DFT results

monoclinic InSnI3 (indium tin iodide) in C2/m was studied in GGA-PBEsol, where its cell volume per atom equals 39.0 Å^3/atom.

The (010) facet of monoclinic CdHg4S5 (cadmium mercury sulfide) in Cm (4.2 Å film) was studied in LDA, where its theoretical minimum direct energy gap equals 1.417 eV.

A film, in (010) orientation, of HfAuN (hafnium gold nitride) (about 10 Å thick (on the ordered crystal's own axes), with Cu for the outermost Au) was studied in HSE (remark: doubtful), where its D(E) averaged from about 0.2 eV below to about 0.2 eV above EF equals 0.203 states/eV per atom.

An In dopant on an Au site (6-fold site) in rhombohedral YPdAu4 intermetallic in R3m (1 in 16) was studied in v2-sregTM, where its D(E) averaged from about 0.4 eV below to about 0.4 eV above EF equals 0.433 states/eV per atom.

Within HSE, a Cr dopant on a Mn site in orthorhombic lithium permanganate (LiMnO4) in Cmcm (25% Cr) is found to have a theoretical max. energy gap near EF of 1.870 eV, a theoretical gap between the highest occupied and lowest unoccupied levels of 1.870 eV, a net spin magnetization integrated over the cell of 1 Bohr magnetons and a maximum local spin moment of 0.541 Bohr magnetons.

La2Sc4Ge3O2 in I4/mmm was studied in GGA-PBEsol, where its softest optical mode frequency at q = 0 (negative if unstable) equals 62.44 cm⁻¹.

The (010) surface of Mg2Cd2STe3 in Cm (11.1 Å film) was studied in HISS, where its theoretical minimum direct energy gap equals 2.997 eV.

Within r²SCAN, the neutral O vacancy (site 6 of 9) in monoclinic SrPb2Ti3O9 (strontium lead titanium oxide) in Pm (30-atom cell) is found to have a mean outward relaxation of the nearest neighbours around the defect of 0.359 angstrom and a displacement d_max of the most displaced host atom of 0.499 angstrom.

Sc3RhGa3Si2 in P-62m was studied in HSE12, where its D(E) averaged from about 0.2 eV below to about 0.2 eV above EF equals 0.197 states/eV per atom.

B20 RuGe in P213 was studied in HSE, where its theoretical max. energy gap near EF equals 0.643 eV and its theoretical gap between the highest occupied and lowest unoccupied levels equals 0.643 eV. Experiment gives it a band gap of 0.15 eV (B20 cubic, ceramic, electrical resistivity).

Within r²SCAN, a S dopant on an I site (site 1 of 2) in monoclinic Ba4PbSeI2 in P2/m (1 in 8) is found to have a substitutional energy of -0.33 eV.

The (110) facet of tetragonal MgHf2Zr intermetallic in P4mm (4.4 Å film) was studied in SCAN+rVV10, where its D(E) averaged from about 0.2 eV below to about 0.2 eV above EF equals 1.138 states/eV per atom.